Simulation summary

Formula	Symmetry	System	lab value	Theory	Result
GaAlAs2	P3m1	-	-	HSE06@PBE	calculated smallest direct gap 1.614 eV
Bi1 Ca1 Hg1	F$\bar{4}$3m	-	-	PBE+D3	lowest optical phonon at the zone centre (negative if imaginary) 78.96 cm⁻¹
Mo1 O6 Te1	Pmn2$_{1}$	biaxially strained by -1.5% in the (010) plane	-	rev-vdW-DF2	lattice constant a 3.723 Å; lattice constant c 3.751 Å; density 5.512 g/cm³; mean distance to the nearest neighbour 1.839 Å; shortest distance from O to its first shell of neighbours 1.683 Å; longest distance from O to its first shell of neighbours 1.986 Å
LiInPI	R3m	-	-	PBE+D3(BJ)	mean electron mass 0.40 electron masses
NiPt	R-3m	+1% biaxial strain in the (0001) plane	unstrained NiPt (disordered, Fm-3m): saturation moment per atom 0.25 μB (disordered, vibrating sample magnetometer)	LDA	net moment 0.49 μB per atom
C1 Cr2 N1 Nb2	P4mm	biaxially strained by -2.25% in the (001) plane	-	PET-OMAD-S (machine-learned potential)	volume 10.8 Å³ per atom
O3 Sr1 Ti1	P4mm	biaxially strained by -0.8% in the (001) plane	-	MACE-MPA-0 (machine-learned potential)	energy relative to the unstrained cell 1.532 meV/atom; mean in-plane stress, positive in tension -2.495 GPa
rock-salt PbTe	Fm-3m	+1.5% uniaxial strain along [001]	unstrained PbTe (Fm-3m): volume 33.73 Å³/atom (diffraction)	GFN1-xTB (tight binding)	volume 30.7 Å³ per atom